Simulation summary

| crystal | space group | case | functional | remark | result | observed |
|---|---|---|---|---|---|---|
| LaNa3Cl6 | R-3, rhombohedral | neutral sodium interstitial, 30-atom host supercell, chemical potentials taken from the elemental phases | DFT-r2SCAN | - | formation energy 0.39 eV | - |
| NiCo4WSi9 | R3m, rhombohedral | neutral silicon vacancy defect (site 2 of 9), 45-atom supercell | DFT-HSE06 | - | density of states within about 0.4 eV of the Fermi level 0.253 states/eV per atom | - |
| MgCd3STe3 | P3m1 | (11-20) surface, 4.5 Å film | DFT (LDA) | - | ionization potential 5.86 eV | - |
| (001)-oriented Ir2Zr surface | I41/amd, tetragonal | 12.3 Å slab | DFT-HSE06 | doubtful: it includes the strain energy of another functional's geometry | surface energy 2.68 J/m² | - |
| SiGe | Pmmn, orthorhombic | - | WC | - | calculated gap between filled and empty levels 0.099 eV | - |
| (110)-oriented Bi3CuO6 surface | P2/m, monoclinic | 12.6 Å slab | DFT-HSE06 | - | calculated smallest direct gap 1.469 eV | - |
| KZnP | P-6m2 | - | DFT (LDA) | - | volume 23.0 Å³ per atom | KZnP (P63/mmc): volume 24.48 Å³/atom (diffraction) |
| (11-20)-oriented ScLaO3 surface | P-6m2, hexagonal | 11.9 Å slab | DFT (LDA) | - | electron affinity 4.35 eV | - |
| (10-10)-oriented Al3AgLa3Ge2 surface | P-62m, hexagonal | 12.6 Å slab | DFT-PBEsol | - | surface energy 1.05 J/m² | - |
| (001)-oriented AlCoRu surface | Cmcm, orthorhombic | 8.5 Å slab | DFT-PBEsol | - | work function 4.84 eV | - |
| SnZnCoO4 | Imma, orthorhombic | neutral antisite cobalt on the zinc sublattice, 28-atom supercell | PBEsol+DMFT | - | largest lasting moment of a d shell in the paramagnet 2.874 μB; largest instantaneous moment of a d shell 2.897 μB | - |
| Ba5Bi2O2 | C2/m | - | DFT-r2SCAN | - | volume 35.1 Å³ per atom | - |
| Al4Ir2Mn | - | film with its surfaces parallel to the (0001) planes, about 13 Å thick, orientation given in the ordered crystal's axes, with tin in place of the outermost aluminum | DFT-PBEsol | - | density of states within about 0.2 eV of the Fermi level 0.592 states/eV per atom; spin polarisation near the Fermi level -13.52 %; largest spin moment on one atom 2.984 μB | - |
| GeSb2S4 | R3m | neutral Ge-on-S antisite (site 2 of 4), 28-atom cell, from the pure elements | vdW-DF-cx | doubtful: it includes the strain energy of another functional's geometry | formation energy 1.35 eV | - |
| CdCl2-type CoCl2 | R-3m | sheet, 3 layers | r2SCAN+rVV10 | - | calculated band gap 1.49 eV | CoCl2 (R-3m): band gap 3.9 eV (film, 1 layer, scanning tunnelling spectroscopy at low temperature) |
| Ni3Pd3Fe2 | Pmmm, orthorhombic | zinc substitutional on nickel (site 2 of 3), 1 out of 12 | DFT-r2SCAN | doubtful | net spin moment of the cell 38.77 μB | - |